DFT results

tetragonal ordered Mg0.25Cd0.5Hg0.25Te [P-42m] was studied in hybrid DFT (HSE06), where its volume per atom equals 34.9 Å3/atom. orthorhombic Zr3PbO8 [C222] was studied in SevenNet-l3i5 (machine-learned potential), where its volume per atom equals 15.2 Å3/atom. tetragonal Co4NiPtGa6 [I4/mmm] was studied in vdW-DF3-opt2, where its volume per atom equals 12.3 Å3/atom. monoclinic NbPt [P2/m] was studied in DFT (r2SCAN), where its volume per atom equals 16.2 Å3/atom. BaCaZnP2 [Cmc21] was studied in DFT (PBEsol), where its volume per atom equals 24.0 Å3/atom. Within DFT (r2SCAN), alpha-Zr2N2S (-0.8% uniaxial deformation along [0001]) is found to have a volume per atom of 14.5 Å3/atom. Experimentally, unstrained Zr2N2S (P-3m1) has a volume of 14.43 Å³/atom (diffraction). Within DFT (r2SCAN), PdCuAl2 [Fm-3m] is found to have a volume per atom of 13.6 Å3/atom. TiPt6Pd [P4/mmm] (+1% biaxial strain in the (001) plane) was studied in DFT (PBEsol), where its volume per atom equals 14.9 Å3/atom. Within PET-OMAD-S (machine-learned potential), rhombohedral ordered KCl0.5Br0.5 [R-3m] is found to have a volume per atom of 32.7 Å3/atom. Within PET-OMat-S (machine-learned potential), orthorhombic Ba2CdBi2 [Cmc2_1] is found to have a volume per atom of 41.3 Å3/atom. Within MACE-MPA-0 (machine-learned potential), orthorhombic BaPdZn2Ga [Imm2] (external pressure of 2 GPa) is found to have a volume per atom of 21.5 Å3/atom. Within DFT (r2SCAN), rhombohedral RbRhTe2 [R3m] is found to have a volume per atom of 29.6 Å3/atom.